First-principles data

F$_{4}$Na$_{2}$O$_{2}$W in C2/m by hybrid DFT (HSE06) → computed smallest direct gap 4.347 eV
Sn2HfS2Se4 in P3m1 by rVV10 → shear modulus (Hill average) 19.08 GPa, Young's modulus (Hill average) 48.47 GPa, elastic constant C11 106.8 GPa, elastic constant C12 27.82 GPa, elastic constant C13 15.06 GPa
BiCdK$_{3}$MgO$_{6}$ in C2, lattice fixed to that of K$_{3}$MgCoBiO$_{6}$ by DFT (r2SCAN) → computed smallest direct gap 2.215 eV
rhombohedral BaO$_{3}$Ti, uniaxially strained by +1% along [11$\bar{2}$0] by GW (G0W0 from HSE06) → computed band gap 4.12 eV [lab value: unstrained BaO3Ti (tetragonal, P4mm): band gap = 3.2 eV (approximate)]
CMgN$_{2}$ in R$\bar{3}$m by PET-OMat-S (machine-learned potential) → volume 11.2 Å³ per atom
Br$_{6}$InSeTl in I$\bar{4}$ by DFT (r2SCAN) → highest zone-centre vibration of the computed cell 207.7 cm⁻¹
Br$_{3}$SbSr$_{3}$ in Pm$\bar{3}$m by WC → computed band gap 1.40 eV
gold gallium telluride (AuGaTe$_{2}$) in P1, ε$_{biax}$ = +1% in the (001) plane by r2SCAN+D3(BJ) → longest distance from Au to its first shell of neighbours 3.586 Å
silver thallium sulfide (AgTlS$_{2}$) in P$\bar{4}$m2 by DFT (PBEsol) → lowest optical phonon at the zone centre (negative if imaginary) 35.01 cm⁻¹
Ba-Ca-Au-Ag compound BaCaAuAg in F$\bar{4}$3m by DFT (PBEsol) → resistivity at 300 K 31.4 μΩ cm
Al in Fm-3m, -3.6% uniaxial strain along [111] by DFT (r2SCAN) → computed band gap 0.00 eV [lab value: unstrained Al (Fm-3m): band gap = 0 eV (a metal, no gap)]
Au-Ag compound AuAg$_{5}$ in P4/mmm by DFT (r2SCAN) → resistivity times mean free path, ρλ (along c) 10.61 10⁻¹⁶ Ω m²
Ti-Hg compound TiHg in P4/nmm by DFT (r2SCAN) → volume 19.0 Å³ per atom [lab value: TiHg (P4/mmm): volume = 18.29 Å³/atom (diffraction)]
tantalum tungsten molybdenum nitride (TaWMo$_{2}$N$_{4}$) in Pmm2 by r2SCAN+D3(BJ)-ATM → computed band gap 0.00 eV
calcium copper antimonide (Ca$_{2}$Cu$_{3}$Sb) in R$\bar{3}$m, lattice fixed to that of Ca$_{2}$Pd$_{3}$Sb by hybrid DFT (HSE06) → density of states within about 0.2 eV of the Fermi level 0.405 states/eV per atom
Sr-Pd-Ag compound Sr$_{2}$Pd$_{2}$Ag in Immm by DFT (r2SCAN) → density of states within about 0.2 eV of the Fermi level 0.307 states/eV per atom
beryllium zinc selenide (BeZn$_{3}$Se$_{4}$) in Pm by DFT (PBEsol) → volume 20.9 Å³ per atom
ordered Ga$_{0.5}$Al$_{0.5}$BP$_{2}$ in Amm2, ε$_{biax}$ = -2% in the (001) plane by hybrid DFT (HSE06) (remark: without LO-TO splitting) → top optical phonon 715 cm⁻¹
Mg-Al-Sn compound Mg$_{6}$AlSn in Amm2 by BLYP → density of states within about 0.2 eV of the Fermi level 0.374 states/eV per atom
ordered Y$_{2}$Si$_{0.5}$Ge$_{0.5}$S in I$\bar{4}$m2 by HSEsol (remark: doubtful: the average over energy may be far from the value at the Fermi level itself, and can even change the other way) → density of states within about 0.2 eV of the Fermi level 0.130 states/eV per atom
HfAuSn in F-43m by PET-OMat-S (machine-learned potential) → energy of formation -0.26 eV per atom
corundum-type Ga$_{2}$O$_{3}$, ε$_{biax}$ = +1% in the (10$\bar{1}$0) plane by DFT (r2SCAN) (remark: without LO-TO splitting) → top optical phonon 689 cm⁻¹ [lab value: Ga2O3 (corundum, R-3c): highest zone-centre phonon = 686.7 cm⁻¹ (film, Raman scattering)]
Pb3GeSn2S2Se4 in Amm2 by DFT (PBEsol) → highest zone-centre vibration of the computed cell 210.5 cm⁻¹
AsCo$_{2}$GeY in Fmm2 by WC → computed band gap 0.00 eV